DFT results

| Crystal | Symmetry | Theory | Result | experiment |
|---|---|---|---|---|
| manganese(II) metasilicate (MnSiO₃) | P2₁/c | rev-vdW-DF2 | site-resolved spin magnetic moment of Mn 4.06 Bohr magnetons | - |
| skutterudite rhodium triarsenide | - | r2SCAN+rVV10 | atomization energy per atom 4.25 eV atom⁻¹ | - |
| BaIn₂O₄ | P2₁/c | vdW-DF3-opt2 | ΔHf -2.07 eV atom⁻¹ | - |
| monoclinic purple tungsten oxide | - | r2SCANh | lattice parameter along the a axis 14.017 Å; b-axis lattice constant 3.772 Å; c-axis lattice parameter 17.678 Å; lattice parameter β 110.58 ° | a = 18.329, b = 3.784, c = 14.037 Å (polycrystal, powder X-ray diffraction, on the paper's own axes) |